At the r2SCANh level, P2-type sodium cobalt oxide shows a cell volume per atom of 9.2 A^3/atom.
At the rev-vdW-DF2 level, trigonal tellurium (no spin) shows a cell volume per atom of 33.5 A^3/atom. Experiment gives Te (P3121) a volume of 33.94 Å³/atom (diffraction).
According to DFT-r2SCAN, Na4LiF5 (space group Immm) has a cell volume per atom of 11.4 A^3/atom.
At the DFT-r2SCAN level, FeCo$_4$Ga (space group No. 12) shows a cell volume per atom of 11.5 A^3/atom.
According to r2SCAN+rVV10, α-BaZr(PO$_4$)$_2$ has a cell volume per atom of 14.7 A^3/atom.
According to DFT-r2SCAN, Zr$_2$NiAs (space group No. 11) has a cell volume per atom of 17.6 A^3/atom.
At the DFT-r2SCAN level, Ti$_2$Ta$_2$NbC$_5$ (space group No. 160) shows a cell volume per atom of 10.8 A^3/atom.
At the DFT-r2SCAN level, Ho$_3$Cu$_4$Ge$_4$ (space group No. 71) shows a cell volume per atom of 17.2 A^3/atom. Experiment gives it a volume of 17.33 Å³/atom (diffraction).
According to DFT-r2SCAN, ZnAlPS (space group No. 25) has a cell volume per atom of 20.0 A^3/atom.
At the DFT-r2SCAN level, Sr$_2$ScTaO$_6$ (space group No. 14) shows a cell volume per atom of 13.1 A^3/atom.
According to DFT-HSE06, Ba3La(CN2)2F5 (space group Cm) has a cell volume per atom of 16.2 A^3/atom.
At the DFT-r2SCAN level, MnFeGa (space group No. 156) shows a cell volume per atom of 13.2 A^3/atom.
According to DFT-r2SCAN, Ti$_4$MoC$_4$N (space group No. 194) has a cell volume per atom of 10.0 A^3/atom.
At the DFT-r2SCAN level, Re3Fe (space group Pm-3m) shows a cell volume per atom of 13.9 A^3/atom.
At the DFT-r2SCAN level, magnesium boronitride (space group No. 185) shows a cell volume per atom of 12.4 A^3/atom. As measured, Mg3BN3 (P63/mmc) has a volume of 12.46 Å³/atom (diffraction).
At the DFT-r2SCAN level, Ti$_7$TaC$_8$ (space group No. 225) shows a cell volume per atom of 10.3 A^3/atom.
According to DFT-r2SCAN, Zr$_4$AlC$_3$ (space group No. 194) has a cell volume per atom of 15.3 A^3/atom.
At the DFT-r2SCAN level, magnesium tin nitride (space group No. 122) shows a cell volume per atom of 13.9 A^3/atom.
According to DFT-r2SCAN, Ti$_2$Ag (space group No. 139) has a cell volume per atom of 17.1 A^3/atom.
At the DFT-r2SCAN level, scheelite-type calcium selenate shows a cell volume per atom of 12.4 A^3/atom.
At the r2SCAN+rVV10 level, LaNiAs2 (space group P4/nmm) shows a cell volume per atom of 20.2 A^3/atom.
At the HSE06+D3 level, K$_2$PtTe$_2$ (space group No. 71) shows a cell volume per atom of 29.9 A^3/atom.
According to DFT-r2SCAN, Ta3GaSi (space group Cmmm) has a cell volume per atom of 16.0 A^3/atom.
At the r2SCAN+rVV10 level, RbK(OH)$_2$ (space group No. 87) shows a cell volume per atom of 13.6 A^3/atom.